Computed values

BEEF-vdW run on Hg₃CdO₄ (Pm), -1% (010) biaxial strain finished: computed minimum vertical band gap = 1.070 eV
DD-r2SCANH run on zinc-blende CdS (F-43m), +1.5% uniaxial strain along [111], other dimensions held finished: computed minimum vertical band gap = 2.366 eV [measured: unstrained CdS (zincblende, F-43m): band gap 2.4 eV (300 K, direct)]
DFT-HSE06 run on BaCaHf2O6 (Imm2) finished: computed minimum vertical band gap = 5.693 eV
HSEsol+SOC run on silver metasilicate (P2₁/c) finished: computed minimum vertical band gap = 1.728 eV
DFT-HSE06 run on zircon-type scandium vanadate (I4₁/amd), pressure: 6 GPa finished: computed minimum vertical band gap = 4.297 eV [measured: ScVO4 (I41/amd) at ambient pressure: optical gap 3.49 eV (77 K, lowest band of the luminescence excitation spectrum)]
DFT-HSE06 run on LiRbCl₂ (P4/nmm), under uniaxial strain of +1.6% in the [001] direction finished: computed minimum vertical band gap = 6.389 eV
HISS run on MgGaScSe2Te2 (C2), on the lattice of MgGaAlSe2Te2 finished: computed minimum vertical band gap = 2.615 eV
HSE12 run on AlAuZr (F4̄3m), -1% (001) biaxial strain finished: computed minimum vertical band gap = 0.929 eV
HISS run on AlGa₃In₂Sb₆ (Pmm2) finished: computed minimum vertical band gap = 0.882 eV
DFT-HSE06 run on Mg3ZnO4 (I-42m) finished: computed minimum vertical band gap = 4.487 eV
LAK run on Sn₂GeSiO₆ (R3) finished: computed minimum vertical band gap = 3.309 eV
DFT (LDA) run on cadmium diarsenide (I4₁22), -1% (001) biaxial strain (remark: doubtful: the gap is so narrow that the bands may be crossed or inverted) finished: computed minimum vertical band gap = 0.795 eV
PBE0 run on Al₂In₂Sc₃N₇ (R3̄m), +1% (0001) biaxial strain finished: computed minimum vertical band gap = 3.098 eV, elastic strain energy = 3.479 meV atom⁻¹, avg. in-plane stress (+ = tension) = 5.103 GPa
DFT-PBEsol run on Be₄HgSSe₄ (R3m) finished: computed minimum vertical band gap = 0.672 eV
evGW0@r2SCAN run on AlReSi (P4/nmm) finished: computed minimum vertical band gap = 1.113 eV
DFT-HSE06 run on Cd₂MgS₃ (P3m1), -3% (0001) biaxial strain, out-of-plane dimension fixed finished: computed minimum vertical band gap = 2.612 eV